Calculated properties

HSE06@PBE run on KNO3 phase IV (Pnma), +3% biaxial strain in the (001) plane finished: theoretical minimum direct band gap = 5.081 eV
GW (G0W0 from PBE) run on HgClI (P-4m2), +3% shear strain between [100] and [001] finished: theoretical minimum direct band gap = 1.485 eV
PBE0@PBE run on cubic perovskite LaAlO3, +2.25% shear strain between [110] and [001] finished: theoretical minimum direct band gap = 5.908 eV [experiment: unstrained LaAlO3 (perovskite, R-3c): band gap = 5.6 eV]
PBEsol run on WMoTe4 (P-6m2), +3% biaxial strain in the (0001) plane finished: theoretical minimum direct band gap = 0.704 eV
HSE06@PBE run on SnGe4SiN8 (C2/m), +2.4% biaxial strain in the (010) plane finished: theoretical minimum direct band gap = 1.745 eV
HSE06 run on ZrSiO4 (I-4m2) finished: theoretical minimum direct band gap = 4.981 eV
PBE+D3(BJ) run on Mg4CdS5 (R3m) finished: theoretical minimum direct band gap = 2.436 eV
HSE06+D3(BJ) run on Mg5S3SeTe (Imm2) finished: theoretical minimum direct band gap = 2.936 eV
r2SCAN run on As2GaN3 (P3m1) (remark: doubtful: the gap is so narrow that the bands may be crossed or inverted) finished: theoretical minimum direct band gap = 0.304 eV
PBEsol run on Zr3N2O3 (Cmc21), +2.25% biaxial strain in the (001) plane finished: theoretical minimum direct band gap = 2.736 eV
r2SCAN run on NaSbO3 (P4/mbm) (remark: doubtful) finished: theoretical minimum direct band gap = 2.256 eV [experiment: NaSbO3 (ilmenite, R-3): band gap = 3.6 eV]
PBE+D3(BJ) run on Li2TeO3 (C2/c), -2.4% biaxial strain in the (001) plane finished: theoretical minimum direct band gap = 3.443 eV
r2SCAN run on trigonal Te (P3121) (remark: doubtful: it relaxed to a cell whose proportions differ from the given one's by over 8%) finished: theoretical minimum direct band gap = 0.519 eV [experiment: band gap = 0.33 eV]
PBEsol run on LaLuSi2O7 (C2), on the lattice of YLuSi2O7 finished: theoretical minimum direct band gap = 4.867 eV
PBE0@PBE run on Sr2HfZrO6 (Pmm2), at 9 GPa finished: theoretical minimum direct band gap = 6.459 eV
r2SCAN+D4 run on BiOBr (Pnma), +2.25% biaxial strain in the (001) plane, other dimensions held finished: theoretical minimum direct band gap = 3.283 eV [experiment: unstrained BiOBr (P4/nmm): smallest direct gap = 3.0 eV (293 K, optical absorption)]
r2SCAN run on MgPbO3 (Pnma), at 5 GPa finished: theoretical minimum direct band gap = 1.208 eV
PBE0 run on zinc-blende AlP, on the lattice of GaP finished: theoretical minimum direct band gap = 5.107 eV [experiment: unstrained AlP (zincblende, F-43m): smallest direct gap = 3.63 eV (at zone centre, extrapolated to 0 K)]
r2SCAN run on GeZr3O8 (I4/mmm), on the lattice of NbZr3O8 (remark: doubtful: the gap is so narrow that the bands may be crossed or inverted) finished: theoretical minimum direct band gap = 0.128 eV
PBE run on InAlAsSb (Pmm2), +0.5% biaxial strain in the (001) plane (remark: doubtful: the gap is so narrow that the bands may be crossed or inverted) finished: theoretical minimum direct band gap = 0.097 eV
r2SCAN run on Ga5PAs4 (Cm) finished: theoretical minimum direct band gap = 1.210 eV [experiment: GaP0.2As0.8 (alloy, F-43m): band gap = 1.65 eV (300 K, direct, electroreflectance)]
GW (G0W0 from PBEsol) run on rhombohedral GeTe finished: theoretical minimum direct band gap = 0.554 eV
LDA run on W3MoSe8 (P-6m2), on the lattice of W3MoS8 finished: theoretical minimum direct band gap = 1.182 eV
PBE run on CaHfMoO6 (P312) finished: theoretical minimum direct band gap = 2.879 eV